Simulation summary

## InO (space group I4/mmm)
GW (G₀W₀@r²SCAN) results
calculated bandgap energy: 1.91 eV

## Na3RuH7 (space group P4_2/mnm)
HSE06 hybrid DFT results
calculated bandgap energy: 4.00 eV

## Cs2MgCd2Te4 (space group C2/m)
HSE06 hybrid DFT results
calculated bandgap energy: 2.48 eV

## GdY(PO4)2 (space group I-4m2)
HSE06 hybrid DFT results
calculated bandgap energy: 7.75 eV

## Tl3MnSc3S8 (space group R-3m)
HSE06 hybrid DFT results
calculated bandgap energy: 0.22 eV

## Y3InO6 (space group R-3)
r2SCAN meta-GGA results
calculated bandgap energy: 4.23 eV
experimental value: Y1.5In0.5O3 (alloy, Ia-3): band gap 4.7 eV (film, UV-vis transmission)

## C22H24O6S2 (space group P-1)
HSE06 hybrid DFT results
calculated bandgap energy: 4.43 eV

## pyrochlore Bi2Sn2O7 (space group Fd-3m)
HSE06 hybrid DFT results
calculated bandgap energy: 3.83 eV
experimental value: Bi2Sn2O7 (phase not stated): optical gap 2.75 eV (Tauc plot, hydrothermal powder, UV-vis diffuse reflectance)

## SrAl2As2 (space group P2/m)
HSE06 hybrid DFT results
calculated bandgap energy: 1.03 eV

## CaSc(BO3)2 (space group R-3)
r2SCAN meta-GGA results
calculated bandgap energy: 0.00 eV

## LuOCl (space group R-3m)
HSE06 hybrid DFT results
calculated bandgap energy: 6.07 eV

## KLa2TaO6 (space group C2/m)
r2SCAN meta-GGA results
calculated bandgap energy: 4.28 eV

## Na3Mn2InSe6 (space group C2/m)
HSE06 hybrid DFT results
calculated bandgap energy: 0.00 eV

## C4H6AgN3O3S (space group P-1)
HSE06 hybrid DFT results
calculated bandgap energy: 4.16 eV

## La3Zn4Ga4 (space group Immm)
r2SCAN meta-GGA results
calculated bandgap energy: 0.00 eV

## SrAcAgS3 (space group Cmcm)
HSE06 hybrid DFT results
calculated bandgap energy: 2.92 eV

## Cs2NbSBr5 (space group I4mm)
HSE06 hybrid DFT results
calculated bandgap energy: 2.31 eV

## CuSc7S5 (space group Cmcm)
HSE06 hybrid DFT results
calculated bandgap energy: 0.00 eV

## Sr2CaI6 (space group C2/m)
HSE06 hybrid DFT results
calculated bandgap energy: 4.55 eV

## CsScSe2 (space group R-3m)
HSE06 hybrid DFT results
calculated bandgap energy: 2.16 eV

## Sr2Ge2S5 (space group P2_1/c)
HSE06 hybrid DFT results
calculated bandgap energy: 3.12 eV

## Cs2NaUBr6 (space group Fm-3m)
r²SCAN+U results
calculated bandgap energy: 2.50 eV

## CrPN3 (space group Amm2)
HSE06 hybrid DFT results
calculated bandgap energy: 0.71 eV

## La2Rh2Sn (space group C2/c)
HSE06 hybrid DFT results
calculated bandgap energy: 0.00 eV